Calculated properties

Calculations on Sn2AuCu2Ag in #107 with PET-MAD-S 1.6 (machine-learned potential) yield a ΔH_f of 0.0 eV atom⁻¹. With DFT-PBEsol, we obtain for inverse perovskite PbBa3O a ΔH_f of -1.4 eV atom⁻¹. Calculations on Ni4Co2FeMn in #25 with MACE-MPA-0 (machine-learned potential) yield a ΔH_f of -0.1 eV atom⁻¹. Calculations on Al2GaGdO6 in #146 with DFT-PBE yield a ΔH_f of -2.7 eV atom⁻¹. With PBE+U, we obtain for V2La2GdC6 in #139 a ΔH_f of 0.1 eV atom⁻¹. In experiments on PtFe (P4/mmm), the formation enthalpy is -46 kJ/mol (high-temperature direct synthesis calorimetry). With revTPSS, we obtain for PtFe in #166 (remark: doubtful: it includes the strain energy of another functional's geometry) a ΔH_f of -0.1 eV atom⁻¹. Calculations on ordered Cd0.5Hg0.5S in #166 with DFT (LDA) yield a ΔH_f of -0.4 eV atom⁻¹. With SevenNet-l3i5 (machine-learned potential), we obtain for Nb2Ta2HfN5 in #107 a ΔH_f of -1.1 eV atom⁻¹. Calculations on HfSnSe4 in P-3m1 with SevenNet-0 (machine-learned potential) (remark: doubtful: it includes the strain energy of another functional's geometry) yield a ΔH_f of -0.8 eV atom⁻¹. Calculations on CdGe2HfO5 in #156 with rev-vdW-DF2 yield a ΔH_f of -1.7 eV atom⁻¹. With DFT-PBE, we obtain for VTaNbC3 in P3m1 (remark: doubtful: it includes the strain energy of another functional's geometry) a ΔH_f of -0.6 eV atom⁻¹. Calculations on PbSiC2 in #160 with PET-MAD-S 1.6+D3(BJ) (machine-learned potential) yield a ΔH_f of 0.8 eV atom⁻¹. Calculations on Ag3Br2I in #139 with DFT-PBE (remark: doubtful: it includes the strain energy of another functional's geometry) yield a ΔH_f of -0.3 eV atom⁻¹. Calculations on FeW3B8 in #156 with DFT (r2SCAN) (remark: doubtful: it includes the strain energy of another functional's geometry) yield a ΔH_f of -0.3 eV atom⁻¹. Calculations on As2SeTe2 in #12 with PET-OMat-S+D3(BJ) (machine-learned potential) yield a ΔH_f of 0.0 eV atom⁻¹. Calculations on ordered In0.8Ga0.2Sb in #44 with DFT-PBEsol yield a ΔH_f of -0.1 eV atom⁻¹. Calculations on MnScBO4 in #26 with PBE+U yield a ΔH_f of -3.0 eV atom⁻¹. Experimentally, AgAsSe2 (phase not stated) has a formation enthalpy of -54.4 kJ/mol, or -0.141 eV/atom (298 K, EMF). With PET-OMat-S (machine-learned potential), we obtain for AgAsSe2 in R-3m a ΔH_f of -0.1 eV atom⁻¹. Calculations on LiAgF2 in R-3m with LAK (remark: doubtful: it includes the strain energy of another functional's geometry) yield a ΔH_f of -2.3 eV atom⁻¹. With DFT-PBEsol, we obtain for Sn3C6Si in R3m a ΔH_f of 1.4 eV atom⁻¹. With MACE-MPA-0 (machine-learned potential), we obtain for SnZrPb2O6 in #38 a ΔH_f of -2.1 eV atom⁻¹. Experiment gives ZnS (sphalerite, F-43m) a formation enthalpy of -1.051 eV/atom (298 K). With MACE-MPA-0 (machine-learned potential), we obtain for 6H-ZnS (started as P63mc (form 1)) a ΔH_f of -0.8 eV atom⁻¹. With PBEsol+D3, we obtain for Zn6SeTe5 in #164 (remark: doubtful: it includes the strain energy of another functional's geometry) a ΔH_f of -0.2 eV atom⁻¹. Calculations on LuGa2AlSe6 in R3 with DFT (r2SCAN) yield a ΔH_f of -0.9 eV atom⁻¹.